* In5PAs4 [R3m, #160]: r2SCAN (remark: without LO-TO splitting) highest-frequency Γ mode without LO–TO splitting 315 1/cm
* Bi2S3 [R-3c, #167], +1.6% uniaxial strain along [0001]: SevenNet-0 (machine-learned potential) (remark: without LO-TO splitting) highest-frequency Γ mode without LO–TO splitting 293 1/cm
* InCoSc2 [P4/mmm, #123], -1% biaxial strain in the (100) plane: r2SCAN (remark: without LO-TO splitting) highest-frequency Γ mode without LO–TO splitting 270 1/cm
* CaSr2BaSe4 [Cmmm, #65], +1.5% biaxial strain in the (010) plane: r2SCAN (remark: without LO-TO splitting) highest-frequency Γ mode without LO–TO splitting 187 1/cm
* Ta3N2 [R-3c]: PBEsol (remark: without LO-TO splitting) highest-frequency Γ mode without LO–TO splitting 633 1/cm
* CaSrBr2 [R-3m, #166]: BLYP (remark: doubtful: it relaxed to a cell whose proportions differ from the given one's by over 8%; without LO-TO splitting) highest-frequency Γ mode without LO–TO splitting 170 1/cm
* Al5N2P3 [R3m, #160]: HSE06 (remark: without LO-TO splitting) highest-frequency Γ mode without LO–TO splitting 760 1/cm
* LiRbSO4 [F-43m, #216]: SevenNet-0 (machine-learned potential) (remark: without LO-TO splitting) highest-frequency Γ mode without LO–TO splitting 1070 1/cm
* PbO [Pnma, #62], -1% biaxial strain in the (100) plane: r²SCAN+rVV10 (remark: without LO-TO splitting) highest-frequency Γ mode without LO–TO splitting 531 1/cm
* In2Ni6N [Fm-3m, #225]: SOGGA (remark: without LO-TO splitting) highest-frequency Γ mode without LO–TO splitting 581 1/cm
* NbTaGe [Fmmm, #69], on the lattice of TaNbSi: r2SCAN (remark: without LO-TO splitting) highest-frequency Γ mode without LO–TO splitting 335 1/cm
* Mg2Al2Se5 [P-3m1]: SevenNet-l3i5+D3(BJ) (machine-learned potential) (remark: without LO-TO splitting) highest-frequency Γ mode without LO–TO splitting 481 1/cm
* PbMg2S2Se [Cmc21]: PBEsol (remark: without LO-TO splitting) highest-frequency Γ mode without LO–TO splitting 360 1/cm
* MoCoN2 [P63/mmc, #194]: SevenNet-0 (machine-learned potential) (remark: without LO-TO splitting) highest-frequency Γ mode without LO–TO splitting 669 1/cm
* Zn2ScSn [P4/mmm]: SOGGA (remark: without LO-TO splitting) highest-frequency Γ mode without LO–TO splitting 265 1/cm
* SnKClI2 [P21/m, #11]: rVV10 (remark: without LO-TO splitting) highest-frequency Γ mode without LO–TO splitting 254 1/cm
* HfSeH2 [R3m, #160]: LDA (remark: without LO-TO splitting) highest-frequency Γ mode without LO–TO splitting 1429 1/cm
* Ba2N2F [C2/c, #15], +1% biaxial strain in the (001) plane: r2SCAN (remark: without LO-TO splitting) highest-frequency Γ mode without LO–TO splitting 1309 1/cm
* PbHgCa2 [Fm-3m, #225]: PBEsol (remark: without LO-TO splitting) highest-frequency Γ mode without LO–TO splitting 165 1/cm
* CuPd2In3 [P4/mmm]: PBEsol (remark: without LO-TO splitting) highest-frequency Γ mode without LO–TO splitting 162 1/cm
* V5Pt [Cmmm]: HISS (remark: without LO-TO splitting) highest-frequency Γ mode without LO–TO splitting 329 1/cm
* LaAg5Ba2Se5S [Cm, #8], -0.5% biaxial strain in the (010) plane: PBEsol (remark: without LO-TO splitting) highest-frequency Γ mode without LO–TO splitting 233 1/cm
* AlGaAsSb [R3m, #160], +3% shear strain between [11-20] and [0001]: PET-OMat-S (machine-learned potential) (remark: without LO-TO splitting) highest-frequency Γ mode without LO–TO splitting 352 1/cm
* 1T-PdSe2, at 15 GPa: PET-MAD-S 1.6 (machine-learned potential) (remark: without LO-TO splitting) highest-frequency Γ mode without LO–TO splitting 261 1/cm; vs lab value: PdSe2 (orthorhombic puckered pentagonal layered, Pbca) at ambient pressure: highest zone-centre phonon 271.5 cm⁻¹ (300 K, Raman)